Calculated properties

Task: estimate the PBE result for tetragonal PbTiO3 (P4mm) (at 10 GPa) (remark: doubtful).
Answer: electron effective mass m* 0.71 m₀

Q: What does r²SCAN give for ordered Sn0.5Ge0.25Si0.25 (P-4m2) ((001) biaxial strain, ε = +2.4%)?
A: The strain-induced change in total energy is 9.311 meV/atom and the mean biaxial stress (tension positive) is 2.203 GPa.

Task: estimate the PBEsol result for zinc-blende AlAs (F-43m) (-1.2% uniaxial strain along [110]).
Answer: lowest zone-center optical phonon frequency (negative if imaginary) 355.0 1/cm, mean phonon thermal conductivity κph at a temperature of 300 K 71.81 W/(m·K) and mean κ_lat of the monoisotopic crystal at room temperature 71.81 W/(m·K)
In experiments on unstrained AlAs (F-43m), the thermal conductivity is 0.91 W/(cm K).

Task: estimate the PBEsol result for TiP-type ZrAs (P63/mmc) (+3.6% biaxial strain in the (0001) plane, other dimensions held).
Answer: DOS within ~0.2 eV of EF 0.357 states/eV per atom, strain-induced change in total energy 40.85 meV/atom and mean biaxial stress (tension positive) 8.438 GPa

Q: What does PBEsol give for W2AgPt (Pmm2)?
A: The E_f is 0.20 eV per atom.

Q: What does PBEsol give for B2 NiAl (Pm-3m) (remark: without LO-TO splitting)?
A: The ω_max(Γ) is 304 1/cm.

Task: estimate the HSE06 result for BN (F-43m) (uniaxial [110] strain of -1%).
Answer: calculated energy gap 5.71 eV
As measured, unstrained BN (cubic (zincblende), F-43m) has a band gap of 6.0 eV (indirect).

Task: estimate the PBEsol result for CsCl-type CsBr (remark: doubtful).
Answer: directionally averaged hole effective mass (harmonic mean) 1.018 m₀

Task: estimate the r²SCAN result for B2 RuAl (Pm-3m) (+4.5% shear strain between [110] and [001]).
Answer: intrinsic resistivity at 300 K 7.2 μΩ cm
Experiment gives unstrained RuAl (Pm-3m) a resistivity of 14.3 μΩ cm (polycrystal, 300 K, van der Pauw).

Q: What does PBEsol give for TiIrNiAl (P4mm)?
A: The DOS within ~0.2 eV of EF is 0.819 states/eV per atom, the mean Fermi velocity ⟨vF⟩ is 3.397 10⁵ m/s, the Voigt–Reuss–Hill shear modulus is 77.50 GPa, the Hill-averaged Young's modulus is 206.5 GPa, the second-order elastic constant C11 is 302.8 GPa and the second-order elastic constant C12 is 137.9 GPa.

Task: estimate the PBEsol result for B3As2Sb (P3m1).
Answer: lattice constant a 3.485 angstrom, c-axis lattice parameter 8.547 angstrom, mass density 5.614 g/cm³ and average nearest-neighbour interatomic distance 2.088 angstrom

Q: What does PBEsol give for NiAs-type VP?
A: The DOS within ~0.2 eV of EF is 0.592 states/eV per atom, the mean Fermi velocity ⟨vF⟩ is 2.423 10⁵ m/s, the free-carrier plasma energy averaged over all directions is 3.227 eV, the free-carrier plasma energy in the ab plane is 2.979 eV, the c-axis Drude plasma frequency is 3.672 eV and the direction-averaged ρλ is 14.29 10⁻¹⁶ Ω m².

Q: What does r²SCAN give for fcc Ir (Fm-3m) (+4.5% shear strain between [001] and [110])?
A: The intrinsic resistivity at 300 K is 5.1 μΩ cm.
In the lab, unstrained Ir (Fm-3m) shows a resistivity of 5.3 μΩ cm (293 K).

Task: estimate the PBE result for wurtzite GaP.
Answer: directionally averaged hole effective mass (harmonic mean) 0.266 m₀
In experiments on GaP (F-43m), the hole mass is 0.5 m_e (298 K).

Q: What does PBEsol give for rock-salt PbSe (uniaxial [001] strain of +1.2%) (remark: doubtful: the gap is so narrow that the bands may be inverted)?
A: The electron effective mass m* is 0.10 m₀.
In experiments on unstrained PbSe (Fm-3m), the electron mass is 0.07 m_e (300 K).

Q: What does PBEsol give for ZrPd2Si2 (I4/mmm)?
A: The calculated energy gap is 0.00 eV.